## ordered In0.5Ga0.5Se in P4_2/m
DFT-LDA results
electron effective mass m*: 0.25 m_e

## InAl3Se4 in P63mc, on the lattice of InAl3Te4
rev-vdW-DF2 results
theoretical E_gap: 0.39 eV

## HfZr2TaSe8 in P2/m
optB88-vdW results
average volume per atom: 24.9 Å3/atom

## FeBi2O6 in Pnnm, under an applied pressure of 20 GPa
HSE06 hybrid DFT results
theoretical E_gap: 0.00 eV

## YPt2Al in P6_3/mmc
PET-MAD-S 1.6 (machine-learned potential) results
remark: without LO-TO splitting
maximum zone-center phonon frequency (no LO-TO splitting): 293 cm-1

## Ca3GeO in Imma, +2.25% uniaxial strain along [010], other dimensions held
HSE06 hybrid DFT results
mean nearest-neighbor separation: 2.529 angstrom
d_min(Ca–first shell): 2.368 angstrom
largest Ca–ligand distance in the first coordination shell: 2.423 angstrom

## orthorhombic perovskite BaTiO3
r²SCAN+D3(BJ)-ATM results
average volume per atom: 12.9 Å3/atom
experimental value: volume = 12.85 Å³/atom (diffraction)

## ordered CuVSe1.5S1.5 in Pm
r²SCAN+D3(BJ) results
d_min(S–first shell): 2.296 angstrom
largest S–ligand distance in the first coordination shell: 2.390 angstrom

## LaRhNiSnSb in P4/nmm
r2SCAN meta-GGA results
N(E) within ~0.2 eV of EF: 0.621 states/eV per atom

## Cu2GeSeTe2 in Cmc2_1
r2SCAN meta-GGA results
average volume per atom: 25.0 Å3/atom

## LaNiO2 in P4/mmm, +1.6% uniaxial strain along [001]
HISS results
magnetic moment: 0.25 μ_B/atom

## In3GaAl6As6Sb4 in C2
PET-OMAD-S (machine-learned potential) results
average volume per atom: 26.9 Å3/atom

## MnFe2PtPd2 in P2/m
r2SCAN meta-GGA results
remark: not the ground state
N(E) within ~0.2 eV of EF: 0.530 states/eV per atom
spin polarization ratio near the Fermi energy: -46.72 %
largest on-site spin moment: 3.918 μB

## CdAg3 in P6_3/mmc, +1.5% biaxial strain in (0001), no Poisson relaxation
GGA-PBEsol results
N(E) within ~0.2 eV of EF: 0.257 states/eV per atom
E_strain: 5.092 meV/atom
average in-plane stress (tensile positive): 3.203 GPa

## CrB-type YGe in Cmcm
DFT-LDA results
average volume per atom: 21.4 Å3/atom

## 1T-TaS2 in P-3m1
rVV10 results
average volume per atom: 19.9 Å3/atom
experimental value: TaS2 (Fmm2): volume = 35.06 Å³/atom (diffraction)

## Zr4N2O5 in I4cm, +2% biaxial strain in (110), no Poisson relaxation
HSE06 hybrid DFT results
theoretical direct band gap: 3.755 eV

## Mg2LuBiO6 in R3
GGA-PBEsol results
Hill shear modulus: 73.72 GPa
Young's modulus (Voigt–Reuss–Hill average): 187.1 GPa
c11: 247.2 GPa
c12: 105.2 GPa
c13: 80.64 GPa

## CdSn3Se2Te2 in R3m
SCAN results
remark: doubtful: the gap is so narrow that the bands may be crossed or inverted
theoretical E_gap: 0.07 eV

## ordered Ga1.5In0.5NAs in Pm
r2SCAN meta-GGA results
d_avg (In site to first-shell neighbours): 2.175 angstrom

## AlSbSe4 in P2/m
HSE06+D3(BJ) results
theoretical E_gap: 0.00 eV

## Pb4H6Cl10Si4 in P-1
rVV10 results
electron effective mass m*: 0.72 m_e

## willemite-II Si3N4, under biaxial strain of +0.5% in the (001) plane
GGA-PBEsol results
density: 3.446 g/cm^3
mean nearest-neighbor separation: 1.750 angstrom
d_min(Si–first shell): 1.750 angstrom
largest Si–ligand distance in the first coordination shell: 1.751 angstrom
lattice strain Δd/d0 of the (001) planes: -0.541 %
experimental value: unstrained Si3N4 (phase not stated): density = 3.2 g/cm³

## Mo in Im-3m, -0.75% biaxial strain in the (111) plane
GGA-PBEsol results
N(E) within ~0.2 eV of EF: 0.613 states/eV per atom
average Fermi velocity: 8.091 10⁵ m/s
E_strain: 2.709 meV/atom
average in-plane stress (tensile positive): -3.252 GPa